Formula  Symmetry  System  measured  Method  Remark  Highest optical phonon frequency at Γ [cm⁻¹]
In2LaNaCl6  #146  -  -  MACE-MPA-0 (machine-learned potential)  without LO-TO splitting  239
B3 aluminium arsenide  -  -3% biaxial strain in the (001) plane  unstrained AlAs (zinc blende, F-43m): highest zone-centre phonon 363 cm⁻¹ (Raman)  PBEsol  without LO-TO splitting  371
monochlorogermane  #36  at 2 GPa  -  r2SCAN+D3(BJ)  without LO-TO splitting  2267
Cu2Cd3O5  #71  -  -  SevenNet-l3i5 (machine-learned potential)  without LO-TO splitting  645
Cu2HPSe4  P1  -  -  SevenNet-0 (machine-learned potential)  without LO-TO splitting  1781
CrSO6  #123  -  -  CHGNet 0.3.0 (machine-learned potential)  without LO-TO splitting  1144
Cd2Pb3Se5  #166  -  -  PBEsol  without LO-TO splitting  155
Ni12PtFe3  #123  -  -  EAM (force field)  without LO-TO splitting  310